Calculated properties

With PBE, we obtain for CuCrAsCl (R3m) (on the lattice of CuCrAsBr) a highest spin magnetic moment among all atomic sites of 3.102 μ_B.
With SevenNet-0 (machine-learned potential), we obtain for Ba$_3$GaPO$_7$ (P6$_3$mc) a softest optical mode frequency at q = 0 (negative if unstable) of -80.39 cm^-1.
With r²SCAN+D3(BJ), we obtain for bcc K an elastic stiffness constant C$_{44}$ of 2.75 GPa and a polycrystalline Poisson's ratio ν (Hill average) of 0.334. As measured, it has a C44 of 1.88 GPa (single crystal, 298 K, adiabatic) and a Poisson's ratio of 0.35 (bcc, polycrystal, derived from measured elastic moduli).
With MACE-MPA-0 (machine-learned potential), we obtain for Cd3SeTe2 (Cm) (+1% uniaxial strain along [001]) an E(ε) − E(0) of 0.219 meV/atom and a σ$_{uniaxial}$ (tensile > 0) of 0.207 GPa.
With PBE, we obtain for ordered Sc$_{0.5}$Al$_{0.5}$N (P3m1) (at 16 GPa) a relative volume change of -12.34 %.
With r2SCAN, we obtain for Ca$_3$Re$_2$CoO$_9$ (Cmcm) a highest spin magnetic moment among all atomic sites of 2.610 μ_B.
With PBEsol, we obtain for a sheet of NbSnSe4 a mean nearest-neighbor separation of 2.612 angstrom, a z$_{max}$ − z$_{min}$ of the atomic positions of 3.150 angstrom, a unit-cell edge length a of 3.573 angstrom, a unit-cell parameter b of 6.724 angstrom and an average of the 6 shortest interatomic distances from the Nb site of 2.595 angstrom.
With PET-OMAD-S (machine-learned potential), we obtain for Nb$_2$CN (P3m1) (-1.5% biaxial strain in the (0001) plane) (remark: doubtful: it relaxed to a cell whose proportions differ from the given one's by over 8%) a cell volume per atom of 13.3 Å³ per atom.
Calculations on AgLiTa2O6 (R3) with PBEsol (remark: doubtful) yield a harmonic average of the effective mass of holes over crystal directions of 1.843 mₑ.
With PBE, we obtain for Hf$_2$ZrSiS$_8$ (Pmm2) (at 4.5 GPa) a computed direct band gap of 0.503 eV.
With r2SCAN, we obtain for BaLaZr2O6 (Fm-3m) a heat of formation of -3.46 eV atom⁻¹.
Calculations on TiV4Si3 (I4/mcm) (+1.2% biaxial strain in the (001) plane) with r2SCAN yield an ε$_⊥$ (normal to the (001) plane) of -0.728 %.
Calculations on TeMoN$_3$F$_3$ (Cm) with PBE (remark: doubtful) yield a harmonic average of the effective mass of holes over crystal directions of 0.228 mₑ.
With r2SCAN, we obtain for A15 V3Ga (Pm-3n) a DOS near E$_F$ (about ±0.2 eV) of 1.681 states/eV per atom.
Calculations on an atomically thin sheet of ordered As$_2$Se$_{1.5}$S$_{1.5}$ (+4% uniaxial strain along a shortest lattice vector, other dimensions held) with PBEsol (remark: doubtful) yield an electron affinity (EA) of 3.69 eV.
With PBE, we obtain for Nb$_3$Co$_3$C (Fd$\bar{3}$m) a unit-cell edge length a of 11.35 angstrom. In the lab, it shows a = 11.633 Å (eta (filled Ti2Ni type)).
With TPSS, we obtain for MnRhCd$_2$ (Fm$\bar{3}$m) (at 6 GPa) a DOS near E$_F$ (about ±0.2 eV) of 0.613 states/eV per atom, an average band velocity magnitude at E$_F$ of 5.107 10⁵ m/s, a spin polarisation in the vicinity of the Fermi level of -25.69 % and a highest spin magnetic moment among all atomic sites of 3.915 μ_B.
Calculations on In$_2$AlAs$_2$Sb (Imm2) with HSE06 yield a computed direct band gap of 0.686 eV.
Calculations on rock-salt InN (Fm$\bar{3}$m) with PBE (remark: without LO-TO splitting) yield a maximum zone-center phonon frequency (no LO-TO splitting) of 248 cm^-1. Measurements on InN (F-43m) find a highest zone-centre phonon of 457 cm⁻¹ (film, Raman scattering).
With PBEsol, we obtain for HfSnGe2O8 (Cmm2) (+1.5% biaxial strain in the (001) plane) a static relative permittivity of 19.3.
Calculations on FeNiB$_2$ (Pmn2$_1$) (-1% biaxial strain in the (001) plane) with PBEsol yield a cell volume per atom of 7.6 Å³ per atom.
Calculations on ordered Na$_{0.5}$Li$_{0.5}$TaO$_3$ (R3) with PBEsol yield a cell volume per atom of 11.3 Å³ per atom.
Calculations on Pt (Fm-3m) with SevenNet-l3i5 (machine-learned potential) yield a cell volume per atom of 15.7 Å³ per atom. In the lab, Pt (Fm-3m) shows a volume of 15.09 Å³/atom (diffraction).
Calculations on FeCo$_3$ (P4/mmm) with PBE yield a cell volume per atom of 11.2 Å³ per atom.
Calculations on CoCu (P$\bar{6}$m2) with PBE yield a cell volume per atom of 11.5 Å³ per atom.
Calculations on PbCaFeNbO6 (F-43m) with PBE (remark: not the ground state; doubtful) yield a magnetic moment per atom of 0.49 μB/atom.
Calculations on CdPbSSe (R3m) (+1% biaxial strain in the (10-10) plane) with PET-OMAD-S (machine-learned potential) yield an E(ε) − E(0) of 1.216 meV/atom and an avg. in-plane stress (+ = tension) of 0.821 GPa.
With r²SCAN+D3(BJ), we obtain for trigonal Te (P3$_1$21) a bulk modulus B$_0$ of 23 GPa. In experiments on Te (P3121), the bulk modulus is 23 GPa (298 K, isothermal).
Calculations on TaNb2P3 (Cm) (-4.5% uniaxial strain along [010]) with PBEsol yield an E(ε) − E(0) of 27.76 meV/atom and a σ$_{uniaxial}$ (tensile > 0) of -12.23 GPa.
Calculations on antiperovskite Ca$_3$GeN with SevenNet-0 (machine-learned potential) yield a longitudinal wave velocity of the polycrystalline aggregate of 5.892 km/s, a transverse sound velocity v$_t$ of the polycrystalline aggregate of 3.545 km/s and a θ$_D$ from elastic constants of 413.1 K.
With revPBE, we obtain for NiAu (R-3m) a DOS near E$_F$ (about ±0.2 eV) of 1.268 states/eV per atom, an average band velocity magnitude at E$_F$ of 2.936 10⁵ m/s, a spin polarisation in the vicinity of the Fermi level of -68.24 % and a highest spin magnetic moment among all atomic sites of 0.485 μ_B.
With PET-OMat-S (machine-learned potential), we obtain for half-Heusler HfCoBi a longitudinal wave velocity of the polycrystalline aggregate of 4.110 km/s, a transverse sound velocity v$_t$ of the polycrystalline aggregate of 2.346 km/s and a θ$_D$ from elastic constants of 286.8 K.